Calculated properties

indium gallium nitride In3Ga2N5 (R3m), neutral gallium antisite on the indium site (Ga_In) (site 2 of 3), supercell of 30 atoms
functional: DFT-HSE06
theoretical largest energy gap near the Fermi level: 1.088 eV
theoretical energy gap between occupied and unoccupied states: 1.088 eV

ferroelectric lithium metaniobate, iron dopant on a lithium site (Fe_Li), site fraction 1/8
functional: r²SCAN+rVV10
theoretical largest energy gap near the Fermi level: 1.425 eV
theoretical energy gap between occupied and unoccupied states: 0.000 eV
experimental value: undoped LiNbO3 (R3c): optical gap 3.8 eV (optical absorption)

InBN2 (I-42d)
functional: M08-SO
theoretical largest energy gap near the Fermi level: 5.843 eV
theoretical energy gap between occupied and unoccupied states: 5.843 eV

Na2SnF6 (sodium hexafluorostannate(IV)) (P42/mnm), neutral interstitial sodium (Na_i), supercell of 36 atoms
functional: DFT-HSE06
theoretical largest energy gap near the Fermi level: 7.039 eV
theoretical energy gap between occupied and unoccupied states: 0.000 eV

Ga3Al3PAs5 (Pm), neutral arsenic monovacancy (V_As) (site 5 of 5), supercell of 24 atoms
functional: LAK
theoretical largest energy gap near the Fermi level: 0.395 eV
theoretical energy gap between occupied and unoccupied states: 0.000 eV

InGa4N5 (Cm), neutral Ga vacancy (site 1 of 4), 30-atom cell
functional: DFT-HSE06
remark: doubtful
theoretical largest energy gap near the Fermi level: 0.568 eV
experimental value: InGa4N5 (alloy, P63mc): band gap 2.58 eV (film, 51 nm, band-edge photoluminescence peak)

KNaLaTaO5 (P4/nmm), titanium dopant on a tantalum site (Ti_Ta), site fraction 1/4
functional: vdW-DF
theoretical largest energy gap near the Fermi level: 3.535 eV
theoretical energy gap between occupied and unoccupied states: 0.177 eV

Zn2GeSiP4 (I-4), tin dopant on a silicon site (Sn_Si), site fraction 1/4
functional: DD-PBE0
theoretical largest energy gap near the Fermi level: 1.658 eV
theoretical energy gap between occupied and unoccupied states: 1.658 eV

Ag2SnSe2Te (Cm)
functional: DFT-HSE06
theoretical largest energy gap near the Fermi level: 0.757 eV
theoretical energy gap between occupied and unoccupied states: 0.757 eV

hexagonal zinc telluride (P63mc), iron dopant on a zinc site (Fe_Zn), site fraction 1/18
functional: DFT-r2SCAN
remark: doubtful: the run may have ended in a false, metastable or unconverged electronic or spin state
theoretical largest energy gap near the Fermi level: 1.008 eV
theoretical energy gap between occupied and unoccupied states: 0.000 eV
experimental value: ZnTe (P63mc): band gap 2.3 eV (nanostructure, micro-photoluminescence of single nanowires at room temperature)

Cd5Zn2STe6 (P1)
functional: DD-RSH-CAM
theoretical largest energy gap near the Fermi level: 1.677 eV
theoretical energy gap between occupied and unoccupied states: 1.677 eV

AgIn3P2Te2 (P-4m2)
functional: PBE0
theoretical largest energy gap near the Fermi level: 1.357 eV
theoretical energy gap between occupied and unoccupied states: 1.357 eV